{"compound": "hexagonal MgPt2Si(20-21) surface", "space_group": "P63/mmc", "method": "DFT (r2SCAN)", "surface energy γ [J m-2]": 1.49}
{"compound": "Ba2Nb2TeO10", "space_group": "Pbca", "method": "DFT (r2SCAN)", "volume per atom [Å^3/atom]": 15.1, "measured": "volume 14.90 Å³/atom (diffraction)"}
{"compound": "trigonal Ir2NaNi8Si2Sr6Zn3", "space_group": "P-3m1", "method": "r²SCAN+rVV10", "B_0 [GPa]": 45}
{"compound": "Pr2NiSn6", "space_group": "Cmmm", "method": "DFT (r2SCAN)", "formation energy from the elements [eV atom⁻¹]": -0.53}
{"compound": "trigonal Ag6Al2Mg", "space_group": "P-3m1", "method": "DFT (r2SCAN)", "computed band gap [eV]": 0.00}
{"compound": "monoclinic GeNb2O6", "space_group": "Cc", "method": "DFT (r2SCAN)", "volume per atom [Å^3/atom]": 12.8}
{"compound": "orthorhombic FGdO2Sr(111) surface", "space_group": "Pnma", "method": "DFT (r2SCAN)", "surface energy γ [J m-2]": 0.97}
{"compound": "triclinic CaMn7O24Y8", "space_group": "P-1", "method": "r²SCAN+U", "mass density [g/cm³]": 5.48, "decomposition energy ΔE_d (compound minus competing phases) [meV per atom]": 25}
{"compound": "SrPb2NdGaTi3O12", "space_group": "P1", "method": "DFT (r2SCAN)", "mass density [g/cm³]": 7.24, "decomposition energy ΔE_d (compound minus competing phases) [meV per atom]": 22}
{"compound": "VCrC2", "space_group": "R-3m", "system": "(10-14) surface", "method": "DFT (r2SCAN)", "adsorption energy of intact H2 (r²SCAN) [eV]": -0.09}
{"compound": "Sc2Ge3Br6Cl6", "space_group": "P-31m", "system": "Ga on Ge's site", "method": "derived from HSE06, and from the study of a defect (r²SCAN+rVV10, against HSE06's band edges)", "energy separation between the dopant's acceptor level and the closer band edge [eV]": 1.35}
{"compound": "rhombohedral Bi2C5Hf6", "space_group": "R-3m", "system": "no spin", "method": "DFT (r2SCAN)", "mass density [g/cm³]": 12.17, "E_coh [eV atom⁻¹]": 7.18, "density of states at the Fermi level [per eV per atom]": 0.192}
{"compound": "orthorhombic LaS3Ti", "space_group": "Pnma", "method": "DFT (r2SCAN)", "B_0 [GPa]": 84}
{"compound": "tetragonal CeGe2O8Pb", "space_group": "I-4", "method": "DFT (r2SCAN)", "net magnetic moment μ [μB per atom]": 0.00}
{"compound": "FeSe2", "space_group": "P21/c", "method": "r²SCAN+rVV10", "mass density [g/cm³]": 7.40, "decomposition energy ΔE_d (compound minus competing phases) [meV per atom]": 26, "E_coh [eV atom⁻¹]": 3.76, "measured": "FeSe2 (Pnnm): density 7.134 g/cm³ (300 K)"}
{"compound": "orthorhombic carborundum", "space_group": "Pnnm", "method": "DFT (r2SCAN)", "mass density [g/cm³]": 3.19, "decomposition energy ΔE_d (compound minus competing phases) [meV per atom]": 41, "E_coh [eV atom⁻¹]": 6.40, "measured": "SiC (hexagonal, P63mc): density 3.2 g/cm³ (300 K); SiC (zincblende, F-43m): cohesive energy 6.15 eV per atom"}
{"compound": "cubic Laves phase Au2Na(331) surface", "method": "DFT (r2SCAN)", "workfunction [eV]": 3.73}
{"compound": "LiCa4B3N6", "space_group": "Im-3m", "method": "r²SCAN+U ΔSCF, scaled to measurement", "estimated lowest 4f→5d absorption energy of Ce³⁺ [eV]": 2.52}
{"compound": "Mn2Au3", "space_group": "P4132", "method": "DFT (r2SCAN)", "net magnetic moment μ [μB per atom]": 0.00}
{"compound": "Ba8Zr3TiSe2S14", "space_group": "P4mm", "method": "vdW-DF3-opt2", "formation energy from the elements [eV atom⁻¹]": -1.99}
{"compound": "triclinic Hf8O15", "space_group": "P1", "method": "DFT (r2SCAN)", "B_0 [GPa]": 208}
{"compound": "monoclinic Ge2IrNi(011) surface", "space_group": "P21/m", "method": "PET-MAD, on structures that it relaxed and DFT didn't", "remark": "on (011), next to Ge, Ir and Ni", "co-adsorption energy of neighbouring H2 fragments from a machine-learning interatomic potential at its own optimised geometries [eV]": -0.04}
{"compound": "tetragonal KOTe2Ti2", "space_group": "P4/mmm", "method": "r²SCAN+rVV10", "site magnetic moment (max.) [Bohr magnetons]": 0.64, "magnetization [T]": 0.00, "absolute spin polarisation at the Fermi level [%]": 0.00, "lowest energy among non-FM spin configurations, referenced to FM [meV per magnetic atom]": -61}
{"compound": "orthorhombic Al2P2SZn", "space_group": "Pca21", "method": "DFT (r2SCAN)", "net magnetic moment μ [μB per atom]": 0.00}